Simulation summary

gold bismuth niobium oxide (AuBiNb₂O₆) (Pmm2)
functional: PET-MAD-S 1.6 (machine-learned potential)
cell volume per atom: 13.5 Å3/atom

B2 LiMg (Pm-3m), at 3 GPa
functional: revPBE
D(E) averaged from about 0.2 eV below to about 0.2 eV above E_F: 0.404 states/eV per atom
Fermi-surface average of v_F: 9.282 10⁵ m/s

tetragonal K₂SnCl₆ (P4/mnc)
functional: rSCAN
remark: doubtful
hole conductivity effective mass (directional harmonic mean): 1.569 m0

intermetallic CoAl (R3̄m), (0001) in-plane biaxial strain of -0.5%
functional: GGA-PBE
unit-cell parameter a: 2.696 Å
c lattice constant: 24.55 Å
theoretical density: 5.538 g/cm³
avg. NN distance r_NN: 2.470 Å
shortest Al–neighbor distance in the first coordination shell: 2.502 Å
largest Al–ligand distance in the first coordination shell: 2.852 Å
observed: unstrained CoAl (Pm-3m): density 6.04 g/cm³ (given as specific gravity)

Cs2PdI2F4 (C2/m)
functional: GGA-PBE
remark: doubtful
hole conductivity effective mass (directional harmonic mean): 0.225 m0

Te (Pmma)
functional: PBE+D3(BJ)
remark: doubtful
cell volume per atom: 31.8 Å3/atom
observed: Te (P3121): volume 33.99 Å³/atom (diffraction)

zinc-blende HfN
functional: GGA-PBE
D(E) averaged from about 0.2 eV below to about 0.2 eV above E_F: 0.314 states/eV per atom

silver indium scandium oxide (Ag₂InScO₄) (P3̄m1)
functional: GGA-PBE
theoretical energy gap: 0.80 eV